First-principles data

With HSE06, we obtain for monoclinic CaMgTl$_{2}$I$_{6}$ (No. 6) a calculated band gap of 3.5 eV.

With LDA, we obtain for PbS2 (I4/mcm) (+3.6% uniaxial strain along [100], other dimensions held) a calculated band gap of 0.0 eV.

With HSE06, we obtain for hexagonal Ni$_{6}$Ge$_{2}$Si (No. 189) ((0001) plane strained biaxially by +1%) a calculated band gap of 0.0 eV.

Calculations on orthorhombic Ba$_{3}$SiO (No. 74) (pressure: 1.5 GPa) with r2SCANh yield a calculated band gap of 0.5 eV. Measurements on Ba3SiO (orthorhombic inverse perovskite, Pnma) at ambient pressure find a band gap of 0.62 eV (ceramic, 300 K, diffuse reflectance).

With LDA, we obtain for w-BN a calculated band gap of 4.9 eV. When BN (phase not stated) is measured, the band gap is 6.4 eV (300 K, indirect).

With HSE06, we obtain for Ra2YBiO6 (C2/m) a calculated band gap of 3.6 eV.

Calculations on rhombohedral LiScSn$_{2}$O$_{6}$ (No. 146) (uniaxial strain ε = -1.2% along [0001]) with HSE06 yield a calculated band gap of 4.5 eV.

With evGW0@r2SCAN, we obtain for orthorhombic CsLi$_{2}$F$_{3}$ (No. 71) a calculated band gap of 11.4 eV.